Computed values

At the AM05 level, CaLaPdZn2 [Imm2] (-1.2% biaxial strain in the (100) plane) shows a density of states within about 0.2 eV of the Fermi level of 0.675 states/eV per atom.
At the rMS-RPBEl level, Sr2GaO4 [I4/mmm] (remark: doubtful: the average over energy may be far from the value at the Fermi level itself, and can even change the other way) shows a density of states within about 0.2 eV of the Fermi level of 1.329 states/eV per atom.
According to rMS-RPBEl, trigonal Ti2C [R-3m] (remark: doubtful: it includes the strain energy of another functional's geometry) has an energy of formation of -0.68 eV/atom.
At the WC level, NaLaHfSnO6 [R3] shows a mean electron mass of 0.56 m_e.
At the optPBE-vdW level, IrCuZnAl [I-4m2] shows a density of states within about 0.2 eV of the Fermi level of 0.344 states/eV per atom and a mean Fermi velocity of 7.145 10⁵ m/s.
According to PBEsol, SrVAsO6 [P312] has an energy of formation of -2.21 eV/atom.
At the HISS level, ordered K0.5Li0.5CuBr2 [I222] (+1% uniaxial strain along [010], other dimensions held) (remark: without LO-TO splitting) shows a top optical phonon of 308 cm-1.
According to PBEsol+D3(BJ), SrCaNH [R3m] has a mean electron mass of 0.67 m_e.
At the HSE06 level, Nb2CN [I41/amd] shows a density of states within about 0.2 eV of the Fermi level of 0.366 states/eV per atom.
At the OFR2 level, L21 TiRu2Ge shows a volume of 13.7 Å³/atom.
According to LDA, MnFe2Al [Fm-3m] (remark: not the ground state) has an energy of formation of -0.24 eV/atom.
According to r²SCAN, ordered ZnSn0.5Ge0.5N2 [I-4] (-0.5% uniaxial strain along [001]) has a mean transverse strain of 0.191 %.
According to WC, LaInSeS [Pm] has a volume of 24.6 Å³/atom.
At the PET-OMat-S (machine-learned potential) level, CaInVF6 [P312] shows a lowest optical phonon at the zone centre (negative if imaginary) of 58.37 cm⁻¹.
At the PET-OMAD-S (machine-learned potential) level, Mg3Hg3Se5Te [P3m1] shows a lowest optical phonon at the zone centre (negative if imaginary) of 13.95 cm⁻¹.
At the r²SCAN level, In3Ga3P4Sb2 [P3m1] (+4.5% shear strain between [11-20] and [1-100]) (remark: without LO-TO splitting) shows a top optical phonon of 359 cm-1.
At the vdW-DF2 level, CuAgZnGeS4 [I-4] (+3.38% shear strain between [110] and [001]) shows an energy relative to the unstrained cell of 2.362 meV/atom and a shear stress of 0.990 GPa.
At the vdW-DF3-opt1 level, CdZrF6 [Fm-3m] shows a volume of 18.9 Å³/atom.
According to r²SCAN, ordered Ba0.5Sr0.5As [P-6m2] has a volume of 33.9 Å³/atom.
According to r²SCAN, Cr3MnIn2 [P4mm] (remark: doubtful) has a net moment of 0.07 μB/atom.
At the OFR2 level, FeCoNi2 [P4/mmm] (+1% biaxial strain in the (001) plane) shows a density of states within about 0.2 eV of the Fermi level of 0.570 states/eV per atom, a mean Fermi velocity of 3.923 10⁵ m/s, a spin polarisation near the Fermi level of -47.44 %, a largest spin moment on one atom of 2.807 μB, an energy relative to the unstrained cell of 2.040 meV/atom and a mean in-plane stress, positive in tension of 3.321 GPa.
At the PBEsol+D3(BJ) level, CuInAl2Ga2O8 [Imm2] (remark: doubtful: it includes the strain energy of another functional's geometry) shows an energy of formation of -2.10 eV/atom.
At the HSE06 level, Zr2CS [R3m] shows a calculated band gap of 0.00 eV. Experiment gives Zr2CS (211 MAX phase, hexagonal, P63/mmc) a band gap of 0 eV (metallic, no gap).
According to r2SCAN+D3(BJ), 3R-MoS2 [R3m] (-2.4% biaxial strain in the (0001) plane) has an energy relative to the unstrained cell of 20.02 meV/atom and a mean in-plane stress, positive in tension of -7.579 GPa.